crystal	space group	method	remark	result	lab value
RhPt3In2	#26	DFT-r2SCAN	-	density of states at the Fermi level with spin-orbit coupling 0.58 per eV per atom	-
Sr2AgIn6	P-3m1	DFT-r2SCAN	-	silver 4d occupation number per atom 9.8; EF-referenced center of mass of the occupied Ag 4d partial DOS -4.99 eV; indium 5s occupation number per atom 1.3; EF-referenced center of mass of the occupied In 5s partial DOS -5.18 eV; indium 5p occupation number per atom 2.2; EF-referenced center of mass of the occupied In 5p partial DOS -2.58 eV	-
CaCeN2	#141	r²SCAN shifted to the HSE06 gap	-	RI at 589 nm (polarization ⊥ c) 3.19; refractive index at 589 nm for light polarized along c 3.30	-
Mg2In3Bi4	#12	r²SCAN+rVV10	elastically unstable	elastic modulus c11 50.3 GPa; elastic modulus c12 15.8 GPa; elastic modulus c13 34.7 GPa; elastic modulus c22 70.9 GPa; elastic modulus c23 28.5 GPa; elastic modulus c33 41.2 GPa	-
La4P3Se	#65	r²SCAN+rVV10	-	average volume of lanthanum atoms by Bader partitioning 22.6 Å3; average volume of phosphorus atoms by Bader partitioning 32.8 Å3; average volume of selenium atoms by Bader partitioning 33.0 Å3	-
Sc6PdAg5	#65	DFT-r2SCAN	-	ωp 4.52 eV; Fermi-surface rms average of vF 4.80 ×10⁵ m/s; resistivity–mean free path product (ρλ) 12.3 ×10⁻¹⁶ Ω m²; minimum plasma energy ħω_p 4.19 eV; maximum Drude plasma frequency 4.98 eV; best-axis ρλ 10.6 ×10⁻¹⁶ Ω m²	-
GdYFe2O6	#26	DFT-HSE06	-	calculated energy band gap 3.65 eV	-
Pd8AuGa2	#12	DFT-r2SCAN	-	Fermi-level density of states 0.46 per eV per atom	-
NaSrZn2F8	I-4	DFT-r2SCAN	-	Sr-4d N(EF) per eV per Sr atom 0.034; Zn-3d N(EF) per eV per Zn atom 1.10; F-2p N(EF) per eV per F atom 0.72	-
Ba2Al7Ge	#115	DFT-r2SCAN	-	absorptive part ε2 of the interband dielectric function averaged from 800 to 2500 nm 26	-
Ag3IrCl8	#21	DFT-HSE06	-	maximum magnitude of the atomic-sphere moment μ(Ag) 0.35 μB; maximum magnitude of the atomic-sphere moment μ(Cl) 0.16 μB	-
ScPdAg2	#216	DFT-r2SCAN	-	wavelength at the reflectance minimum 600 nm; dip reflectance 18 %	-
Ir2CuSn4	#166	DFT-r2SCAN	-	cell volume per atom 20.3 A^3/atom	-
T′-praseodymium cuprate	-	DFT-r2SCAN	-	shear modulus 66.5 GPa; tensile modulus 173 GPa; Poisson ratio (ν) 0.30; density 6.92 g/cm^3; B 144 GPa; A^U 0.96	bulk modulus 165 GPa (powder, 30 K, X-ray diffraction under pressure)
BaLaInS4	#11	r²SCAN+rVV10	-	zz component of the Ba electric-field-gradient tensor in its principal axis system -7.33 ×10²¹ V/m²; η of the EFG at Ba 0.28; modulus of the barium nuclear quadrupole coupling e²Qq/h 41.8 MHz; highest ν_NQR(Ba) 21.2 MHz; zz component of the La electric-field-gradient tensor in its principal axis system -11.4 ×10²¹ V/m²; η of the EFG at La 0.97	-
ScVAs	Pnma	DFT-r2SCAN	-	first-neighbor distance r(V–As) 2.55 Å; first-neighbor distance r(Sc–As) 2.74 Å	-